{"formula": "BaCu2GeS4", "sg": "P3121", "xc": "PBEsol", "calculated E_g [eV]": 1.1, "experimental value": "band gap = 2.47 eV (powder)"}
{"formula": "YAB (YAl3(BO3)4)", "xc": "HSE06", "calculated E_g [eV]": 7.4, "experimental value": "optical gap = 7.5 eV (ultraviolet transmission cutoff)"}
{"formula": "NH6AsO4", "sg": "I-42d", "xc": "revPBE", "calculated E_g [eV]": 4.2}
{"formula": "RTP (RbTiO(PO4))", "xc": "LAK", "calculated E_g [eV]": 3.6, "experimental value": "optical gap = 3.22 eV (along c, polarized transmission)"}
{"formula": "defect chalcopyrite ZnGa2Se4", "case": "based on the r2SCAN crystal structure", "xc": "r²SCAN0", "calculated E_g [eV]": 3.5, "experimental value": "band gap = 2.2 eV (defect chalcopyrite, 298 K, approximate)"}
{"formula": "tetragonal TlSe", "case": "structure relaxed with r2SCAN+rVV10", "xc": "QSGW with the vertex", "calculated E_g [eV]": 0.8, "experimental value": "band gap = 0.74 eV (298 K)"}
{"formula": "KAg2SbS4", "sg": "I-42m", "case": "on the r2SCAN+rVV10 structure", "xc": "HSE06 with spin-orbit coupling", "calculated E_g [eV]": 1.3}
{"formula": "Na2ZnSn2S6", "sg": "Fdd2, no. 43", "case": "structure relaxed with r2SCAN+rVV10", "xc": "G₀W₀@HSE06", "calculated E_g [eV]": 3.6, "experimental value": "band gap = 2.71 eV (orthorhombic)"}